DFT results

## CaAs2 in P21/m
SevenNet-0 (machine-learned potential) results
remark: doubtful: it relaxed to a cell whose proportions differ from the given one's by over 8%
cell volume per atom: 23.6 Å3/atom

## BaThSb2(11-20) in R-3m, 9.2 Å slab
PBEsol+SOC results
remark: doubtful: it includes the strain energy of another functional's geometry
E_surf: 0.84 J m-2

## Ba2TiTaO6 in Fm-3m, neutral Ba vacancy defect (Vac_Ba), 40-atom simulation cell
MN12-L results
electronic DOS in a window of about ±0.4 eV centered on the Fermi energy: 0.191 states/eV per atom

## KCr3O8 in P-1, neutral Cr vacancy defect (Vac_Cr) (6-fold site), 36-atom simulation cell
GGA-PBEsol results
remark: doubtful: it relaxed to a cell whose proportions differ from the given one's by over 8%
total spin moment m_s of the cell: 3 Bohr magnetons
maximum site-projected spin moment: 1.190 Bohr magnetons

## Ti4WGe3 in C2/c, neutral Ge vacancy defect (Vac_Ge) (next to 2 Ge and 8 Ti), 32-atom simulation cell
r²SCAN results
mean outward displacement of first-shell atoms from the defect site: -0.038 Å
largest displacement of a host atom: 0.116 Å

## Zr3Ti2NbN6 in P3m1
HSE results
formation enthalpy: -1.68 eV/atom

## TiVC(11-20) in R3m, 7.5 Å slab
GGA-PBEsol results
E_surf: 3.33 J m-2

## Zn3GaO4 in I-42m
DFT-LDA results
electronic DOS in a window of about ±0.4 eV centered on the Fermi energy: 0.103 states/eV per atom

## Pt3CuAl2 in P4/mmm, Zn incorporated on the Cu sublattice (Zn_Cu), substituted fraction x = 1/4
BEEF-vdW results
remark: doubtful: it includes the strain energy of another functional's geometry
substitution energy E_sub: -0.52 eV

## ordered Ge3.5Si3.5C in P1, O incorporated on the C sublattice (O_C) (next to 4 Si), substituted fraction x = 1/4
HSE results
calculated widest gap in the density of states around E_F: 0.233 eV
calculated energy gap between occupied and unoccupied states: 0.233 eV

## Hf4SiN3 in P63/mmc, neutral Hf vacancy defect (Vac_Hf) (6-fold site), 48-atom simulation cell
DFT-LDA results
remark: doubtful
electronic DOS in a window of about ±0.4 eV centered on the Fermi energy: 0.261 states/eV per atom

## Pd4AuCu, (110) film, ~12 Å thick, outermost Au replaced by Cd
GGA-PBEsol results
electronic DOS in a window of about ±0.2 eV centered on the Fermi energy: 1.270 states/eV per atom

## Zr3Pt2PdZn3 in P-62m
GGA-PBEsol results
cell volume per atom: 16.9 Å3/atom

## Y2Pt2In3(001) in C2/m, 20.3 Å slab
r²SCAN results
E_vac − E_F: 4.07 eV

## Al3GaP2As2 in P-1
HSE results
electron effective mass m*: 0.26 m0

## SrRu4Sb12 in Im-3, Ge substituting for Sb, 1 in 24
r2SCAN+D3(BJ)-ATM results
substitution energy E_sub: 0.82 eV

## TiW6 in R-3m, Sc substituting for Ti, 1 in 4
r²SCAN results
substitution energy E_sub: 1.19 eV

## Zr4NiGa(101) in P4/mcc, 8.2 Å slab
HSE results
E_vac − E_F: 3.55 eV

## TiAu, (100) film, about 14 Å thick, with Pt for the outermost Au
GGA-PBEsol results
electronic DOS in a window of about ±0.2 eV centered on the Fermi energy: 1.326 states/eV per atom
spin polarization P close to the Fermi level: 1.73 %
maximum site-projected spin moment: 0.393 Bohr magnetons

## Al2O3(110) in C2/c, 9.3 Å slab
optPBE-vdW results
calculated minimum direct band gap: 3.800 eV
observed: bulk Al2O3 (corundum (alpha), R-3c): optical gap = 8.8 eV (300 K, optical spectroscopy)

## V2Ru(0001) in P-3m1, 13.3 Å slab
HSE results
calculated E_gap: 0.00 eV

## ordered Sn1.5Si1.5N4 in C2, Ga incorporated on the Si sublattice (Ga_Si) (site 2 of 2), substituted fraction x = 1/6
PET-OMat-S (machine-learned potential) results
substitution energy E_sub: 1.91 eV

## Th2Ge(101) in I4/mcm, 4.6 Å slab
HSE results
calculated E_gap: 0.00 eV

## YBiSe(100) in P4/nmm, 8.4 Å slab
AM05 results
ionisation energy: 4.38 eV